Computed values

ScBi2FeO6 (No. 146); SevenNet-0 (machine-learned potential) (remark: without LO-TO splitting); ω_max(Γ) 596 cm-1
TaCoTi (No. 156); MACE-MPA-0 (machine-learned potential) (remark: without LO-TO splitting); ω_max(Γ) 186 cm-1
Sc2InAl2N5 (No. 139); MACE-MPA-0+D3(BJ) (machine-learned potential) (remark: without LO-TO splitting); ω_max(Γ) 748 cm-1
La2YSc3O9 (No. 164); MACE-MPA-0 (machine-learned potential) (remark: without LO-TO splitting); ω_max(Γ) 813 cm-1
VNbC2 (No. 187), using the TaNbC2 cell parameters; GGA-PBEsol (remark: without LO-TO splitting); ω_max(Γ) 657 cm-1
3C-SiC, uniaxial strain ∥ [001]: +2%; r²SCAN (remark: without LO-TO splitting); ω_max(Γ) 791 cm-1; vs expt.: unstrained SiC (3C (zinc blende), F-43m): highest zone-centre phonon 797.5 cm⁻¹ (292 K, FTIR reflectance)
TaNbSb2 (Imm2); PET-MAD-S 1.6 (machine-learned potential) (remark: without LO-TO splitting); ω_max(Γ) 238 cm-1
ThAu2Al2 (No. 129); r²SCAN (remark: without LO-TO splitting); ω_max(Γ) 337 cm-1
TiSiO4 (Cmmm); r²SCAN (remark: without LO-TO splitting); ω_max(Γ) 872 cm-1
GdB5C (No. 99); MACE-MPA-0 (machine-learned potential) (remark: without LO-TO splitting); ω_max(Γ) 1347 cm-1
SnO2 (No. 186), biaxially strained by +4.5% in the (0001) plane, cell otherwise fixed; PBE+D3(BJ) (remark: without LO-TO splitting); ω_max(Γ) 474 cm-1; vs expt.: unstrained SnO2 (rutile, P42/mnm): highest zone-centre phonon 782 cm⁻¹ (single crystal, B2g)
1T-TiSe2 (P-3m1); DFT-LDA (remark: without LO-TO splitting); ω_max(Γ) 315 cm-1
Li2TaNbO6 (No. 148); GGA-PBEsol (remark: without LO-TO splitting); ω_max(Γ) 890 cm-1
hexagonal close-packed Cd, biaxially strained by +2% in the (0001) plane, cell otherwise fixed; AM05 (remark: without LO-TO splitting); ω_max(Γ) 111 cm-1
TlAl2CSb (No. 99); DFT-LDA (remark: without LO-TO splitting); ω_max(Γ) 662 cm-1
GdN (No. 225); GGA-PBEsol (remark: doubtful: the result may have an error that comes from the set-up or the analysis; without LO-TO splitting); ω_max(Γ) 158 cm-1
zinc-blende InP (No. 216), uniaxial strain ∥ [001]: +2.4%; Vashishta (force field) (remark: without LO-TO splitting); ω_max(Γ) 314 cm-1; vs expt.: unstrained InP (zinc blende, F-43m): highest zone-centre phonon 302 cm⁻¹ (confocal micro-Raman)
Na3Cd (No. 225); DFT-LDA (remark: without LO-TO splitting); ω_max(Γ) 174 cm-1
GaAl2As3 (No. 119), uniaxial strain ∥ [001]: +2%; PET-MAD-S 1.6 (machine-learned potential) (remark: without LO-TO splitting); ω_max(Γ) 388 cm-1
EuGe2-type CaSi2 (No. 164); PET-OMat-S (machine-learned potential) (remark: without LO-TO splitting); ω_max(Γ) 433 cm-1; vs expt.: CaSi2 (layered Zintl phase, R-3m): highest zone-centre phonon 415 cm⁻¹ (powder, Raman spectroscopy)
Ru3NiSi8 (R-3m); PET-OMat-S (machine-learned potential) (remark: without LO-TO splitting); ω_max(Γ) 336 cm-1
TiTaNb2Ni8 (No. 160); PET-OMat-S (machine-learned potential) (remark: without LO-TO splitting); ω_max(Γ) 389 cm-1
rutile GeO2, (001) biaxial strain, ε = +0.5%; PBE+D3(BJ)-ATM (remark: without LO-TO splitting); ω_max(Γ) 796 cm-1; vs expt.: unstrained GeO2 (rutile, P42/mnm): highest zone-centre phonon 870 cm⁻¹ (single crystal, nonpolarized backscattering Raman)
ScYAlInO6 (No. 146); SevenNet-0 (machine-learned potential) (remark: without LO-TO splitting); ω_max(Γ) 615 cm-1